At the r²SCAN+rVV10 level, HfMo3SSe5Te2 (space group No. 6) shows a mean atomic volume of 22.3 A^3/atom.
According to PBEsol, SrNi2Si2N (space group No. 139) (uniaxial [100] strain of +2%) has a mean atomic volume of 14.4 A^3/atom.
According to LDA, In4SeS3 (space group Cm) has a mean atomic volume of 26.0 A^3/atom.
Measurements on MoNi4 (I4/m) find a volume of 11.66 Å³/atom (diffraction). According to TM, D1a MoNi4 has a mean atomic volume of 11.3 A^3/atom.
According to PBEsol, chalcopyrite zinc silicon nitride (-0.5% (001) biaxial strain) has a mean atomic volume of 10.2 A^3/atom.
At the PBEsol level, SrInAlTe2Se2 (space group No. 30) shows a mean atomic volume of 30.8 A^3/atom.
According to PET-OMat-S (machine-learned potential), Pb4Cd2S3Se3 (space group No. 12) has a mean atomic volume of 26.4 A^3/atom.
According to AM05, BaSiCl6 (space group No. 225) has a mean atomic volume of 36.0 A^3/atom.
At the PBEsol level, Ag2HgGeS2Se2 (space group No. 42) shows a mean atomic volume of 24.1 A^3/atom.
According to Stillinger-Weber (force field), Hg2Zn2STe3 (space group No. 6) has a mean atomic volume of 28.3 A^3/atom.
According to PBE0, Cu2CdSiSSe3 (space group No. 8) (uniaxial [100] strain of +1.6%) has a mean atomic volume of 21.9 A^3/atom.
At the optPBE-vdW level, Ti6Si2C (space group P4/mmm) shows a mean atomic volume of 14.9 A^3/atom.
According to AM05, Au2AgZn (space group No. 123) (at 6 GPa) has a mean atomic volume of 15.4 A^3/atom.
According to r2SCAN, In5AlP6 (space group No. 115) has a mean atomic volume of 24.8 A^3/atom.
According to PBEsol, CsTiO6Cl (space group P312) (-1.2% biaxial strain in the (0001) plane) has a mean atomic volume of 15.0 A^3/atom.
At the SevenNet-l3i5 (machine-learned potential) level, SrMgSSe (space group No. 160) shows a mean atomic volume of 24.1 A^3/atom.